Cd4Se3Te3Zn2 [Cm, monoclinic], uniaxial [010] strain of -2.4% | Stillinger-Weber (force field) | V/N: 28.6 A^3/atom
CrF6InSr [P-31c, trigonal] | PBE+U | V/N: 17.2 A^3/atom
HfO5W [I4mm, tetragonal], under 9 GPa | PBE | V/N: 18.2 A^3/atom
CuPt7 [Fm-3m, cubic], uniaxial [110] strain of +1% | PBEsol | V/N: 14.7 A^3/atom [measured: unstrained CuPt7 (Fm-3m): volume = 14.77 Å³/atom (diffraction)]
MoS3SeW [Cm, monoclinic], biaxial ε_∥ = -0.75%, (100) plane | SevenNet-0+D3(BJ) (machine-learned potential) | V/N: 17.6 A^3/atom
Hf3NbC4 [Pm-3m] | PBEsol | V/N: 11.9 A^3/atom
Sb [Im-3m, cubic] | PBE+D3 | V/N: 27.1 A^3/atom [measured: Sb (R-3m): volume = 30.14 Å³/atom (diffraction)]
Ge [I4/mmm, tetragonal] | PBE | V/N: 26.0 A^3/atom [measured: Ge (Fd-3m): volume = 22.64 Å³/atom (298 K, diffraction)]